compound	space group	system	functional	remark	result	experiment
beta-indium monoselenide	-	isolated sheet, 1 layer	PBE+D3(BJ)	-	ionization potential 6.00 eV	-
fluorite-type scandium dihydride	-	O dopant on a H site (OH), 3.12% O	DFT (LDA)	-	density of states within about 0.4 eV of the Fermi level 0.242 states/eV per atom	-
chalcopyrite copper indium sulfide(110) surface	-	5.9 Å film	DFT-PBEsol	doubtful: it includes the strain energy of another functional's geometry	surface energy 0.58 J/m²	-
SrTe2	Pa-3	-	PET-MAD-S 1.6 (machine-learned potential)	-	volume 40.9 Å³ per atom	-
ordered Ge<sub>1.5</sub>Si<sub>1.5</sub>N<sub>4</sub>	R3	neutral vacancy on the Ge sublattice (VGe), 28-atom cell	DFT-PBEsol	-	mean outward shift of the defect site's first shell of neighbours 0.001 Å; largest shift of a host atom 0.125 Å	-
WMoO4	P-6m2	neutral Mo-on-W antisite, 24-atom cell, from the pure elements	PBE+D3(BJ)	-	formation energy -0.05 eV	-
thortveitite-type magnesium pyroarsenate	-	-	hybrid DFT (HSE06)	-	theoretical band gap 4.86 eV	-
delafossite CuInO2	R-3m	(10-10) surface, 3.9 Å film	PET-OMAD-S (machine-learned potential)	-	surface energy 1.30 J/m²	-
ordered Mg<sub>0.5</sub>Cd<sub>0.5</sub>Al<sub>2</sub>O<sub>4</sub>	F-43m	neutral vacancy on the O sublattice (VO) (next to 3 Al and 1 Mg), 28-atom cell	DFT-PBE	-	mean outward shift of the defect site's first shell of neighbours -0.014 Å; largest shift of a host atom 0.124 Å	-
SrCaMg2O8	P-1	-	SevenNet-0 (machine-learned potential)	-	bulk modulus 78 GPa	-
HfCl<sub>4</sub> (hafnium tetrachloride)	P-1	Se dopant on a Cl site (SeCl) (2-fold site), 1 in 24	PBE+D3(BJ)	-	substitution energy 2.78 eV	-
Pb<sub>6</sub>S<sub>3</sub>SeTe<sub>2</sub>	P2/m	-	DFT (r2SCAN)	doubtful	mean electron effective mass 0.17 electron masses	-
GaAl<sub>2</sub>Sb<sub>3</sub>	P3m1	-	HSE06@PBE	-	theoretical widest gap near the Fermi level 1.113 eV; theoretical gap between filled and empty levels 1.113 eV	-
ordered Al<sub>0.5</sub>Ga<sub>0.5</sub>Se	-	isolated sheet	DFT (LDA)	doubtful	electron affinity 3.91 eV	-
MoFe<sub>3</sub>(0001) surface	P6<sub>3</sub>/mmc	6.1 Å film	DFT-PBEsol	-	density of states within about 0.2 eV of the Fermi level 1.375 states/eV per atom; spin polarisation near the Fermi level -8.86 %; largest spin moment on one atom 1.704 μB	-
ordered MgS<sub>0.5</sub>Se<sub>0.5</sub>	R3m	neutral vacancy on the Mg sublattice (VMg) (next to 1 S and 3 Se), 32-atom cell	DFT (r2SCAN)	-	theoretical widest gap near the Fermi level 2.423 eV; theoretical gap between filled and empty levels 0.434 eV	-
ordered PbZr<sub>0.5</sub>Ti<sub>0.5</sub>O<sub>3</sub>(010) surface	Amm2	12.0 Å film	BLYP	doubtful: it includes the strain energy of another functional's geometry	surface energy 0.56 J/m²	-
Sn4GeSi3	R3m	In substituting for Sn (site 1 of 4), under +1% of biaxial strain in the (0001) plane, 25% In	DFT-PBE	-	density of states within about 0.4 eV of the Fermi level 0.243 states/eV per atom	-
D022 NbPd<sub>3</sub>(100) surface	-	5.8 Å film	DFT-PBEsol	-	surface energy 2.45 J/m²	-
Au (gold)	Im-3m	-	AM05	-	volume 16.9 Å³ per atom	Au (Fm-3m): volume 16.96 Å³/atom (diffraction)
ordered Sn<sub>0.5</sub>Si<sub>0.5</sub>C	Cm	-	PBE+D3	-	theoretical band gap 2.29 eV	-
Hf<sub>2</sub>ZrS<sub>5</sub>Se	P3m1	As dopant on a S site (AsS) (site 4 of 5), 1 in 20	hybrid DFT (HSE06)	doubtful	net spin moment of the cell 0.000 μB; largest spin moment on one atom 0.000 μB	-
NbWMoSi6	Fmm2	neutral Si vacancy (next to 1 Mo, 3 Nb, 5 Si and 1 W), 27-atom cell	DFT-PBEsol	-	mean outward shift of the defect site's first shell of neighbours 0.010 Å; largest shift of a host atom 0.071 Å	-
ordered Sn<sub>0.25</sub>Si<sub>0.75</sub>C	P3m1	neutral vacancy on the C sublattice (VC) (site 2 of 4), 32-atom cell	DFT (r2SCAN)	doubtful: the moment doesn't fit the electron count, so bands are partly filled on this k-mesh	net spin moment of the cell 1.125 μB; largest spin moment on one atom 0.209 μB	-
chalcopyrite AgInS2	I-42d	Zn substituting for Ag, 25% Zn	DFT (r2SCAN)	-	lattice constant a 5.821 Å; lattice constant c 11.57 Å; mean distance from the doped site to its 4 nearest neighbours 2.373 Å; change in volume per atom -0.368 %	-
ordered InAl<sub>0.25</sub>Ga<sub>0.75</sub>O<sub>3</sub>	R3	-	DFT (r2SCAN)	-	mean electron effective mass 0.22 electron masses	-
InGaScAlO6	Cm	-	SCAN	-	theoretical band gap 3.06 eV	-
TiMoS<sub>4</sub>	Pm	-	PBE+D3(BJ)	-	formation energy -1.09 eV per atom	-
InGa5As2P4	P1	-	DFT-PBEsol	-	mean electron effective mass 0.11 electron masses	-
CoAl<sub>2</sub>	-	slab cut parallel to the (001) plane, about 8 Å thick	DFT-PBEsol	doubtful	lattice constant a 3.011 Å; mean distance to the nearest neighbour 2.478 Å; height between the outermost atoms 6.717 Å	-
NiSi	Pmmn	neutral Si vacancy, 32-atom cell, Ni-rich	MACE-MPA-0 (machine-learned potential)	doubtful: it relaxed to a cell whose proportions differ from the given one's by over 8%	formation energy 0.44 eV	-
H<sub>4</sub>CoO<sub>2</sub>Cl<sub>2</sub>	C2/m	Fe dopant on a Co site (FeCo), 1 in 4	DFT-PBEsol	doubtful	theoretical widest gap near the Fermi level 0.247 eV	-